DFT results

formula; space group; case; functional; remark; result; measured
Mn3Si; Pm-3n; in the Mo3Si lattice; OFR2; -; "density of states within about 0.2 eV of the Fermi energy 0.944 states/eV per atom; spin polarisation of the electronic states near the Fermi level -36.75 %; largest on-site spin moment 3.350 Bohr magnetons"; unstrained Mn3Si (Fm-3m): ordered moment 0.19 μB (single crystal, for Mn, single-crystal neutron diffraction)
AlCdCuSe3; Cm; in the CuCdAlS3 lattice; DFT-HSE06; -; computed bandgap 1.96 eV; -
BMoO4; I-4; -; DFT-HSE06; -; computed bandgap 2.11 eV; -
Co2NiRu; Cm; -; MACE-MPA-0 (machine-learned potential); -; cell volume per atom 11.8 A^3/atom; -
F4K2Mn; Fmmm; -; mBJ; -; net magnetization 0.00 Bohr magnetons per atom; -
C4H5ClN2O4; P2_1/c; P = 4.5 GPa; DFT (LDA); -; computed direct gap E_g,dir 2.995 eV; -
CsI5Mg2; C2; -; DFT-HSE06; -; m_e* 0.34 m_e; -
TiPtAl; P63/mmc; -; MS-B86bl; -; formation energy from the elements -0.98 eV atom⁻¹; -
NaAg2AlF6; Fm-3m; at 3 GPa; GLLB-SC; -; m_e* 0.55 m_e; -
La2Ni17; R-3m; -; PET-OMat-S (machine-learned potential); -; "VRH shear modulus G 67.40 GPa; E_Hill 175.3 GPa; elastic stiffness c11 239.1 GPa; elastic stiffness c12 105.8 GPa; elastic stiffness c13 92.56 GPa; elastic stiffness c33 259.6 GPa"; -
Cd2Cu3Ni3; Pmmm; -; DFT (LDA); -; density of states within about 0.2 eV of the Fermi energy 0.498 states/eV per atom; -
FeIr2Mo; Pmmm; -; SevenNet-0 (machine-learned potential); not the ground state; cell volume per atom 14.2 A^3/atom; -